Computed values

Crystal  Space group  Functional  Average volume per atom [Å³ per atom]  experiment
gamma-disodium tetrafluoroberyllate  No. 62  r²SCAN  12.3  volume 12.49 Å³/atom (diffraction)
Sc6Te2Se  No. 189  r²SCAN  21.6  -
SrInAl  No. 12  r²SCAN  27.4  -
CaPbTi2O6  Amm2  r²SCAN  12.7  -
LiTl  Pm-3m  r²SCAN  20.5  volume 20.27 Å³/atom (diffraction)
CuGa2AsS2  No. 119  r²SCAN  20.0  -
Mn3GeC  R-3m  revTPSS  10.9  Mn3GeC (I4/mcm): volume 11.68 Å³/atom (diffraction)
Na2CuP  No. 63  r2SCAN+rVV10  19.1  volume 20.05 Å³/atom (diffraction)
LuCrO4  I41/amd  HSE06  12.7  volume 12.71 Å³/atom (diffraction)
Ti6MoCo5  No. 123  r²SCAN  13.8  -
Li4ZnN2  No. 71  r²SCAN  13.0  -
Hf2CoAl3  No. 194  r²SCAN  16.1  -
V3Si2O8  No. 64  HSE06  10.1  -
Ca2CoGa4Ge2  No. 139  r²SCAN  18.9  -
CsBiO2  No. 15  r2SCAN+rVV10  23.4  -
CuNbO3  C2/m  r²SCAN  13.8  volume 13.54 Å³/atom (diffraction)
Cu6CrO8  Fm-3m  r2SCAN+U+rVV10  12.2  -
La2Cu6P5  I4/mmm  r²SCAN  16.2  -
ZrFe5Si3  P4/mmm  r²SCAN  13.0  -
CsLaCdTe3  No. 63  r²SCAN  41.0  volume 39.28 Å³/atom (293 K, diffraction)
Ca3PN  Pm-3m  r²SCAN  20.8  volume 21.16 Å³/atom (diffraction)
Ag2MgSiSe4  No. 121  r2SCAN+rVV10  24.8  -
CaSb2Te4  No. 2  r2SCAN+rVV10  33.3  -
CeCo4B4-type YRh4B4  -  r²SCAN  11.6  volume 11.59 Å³/atom (diffraction)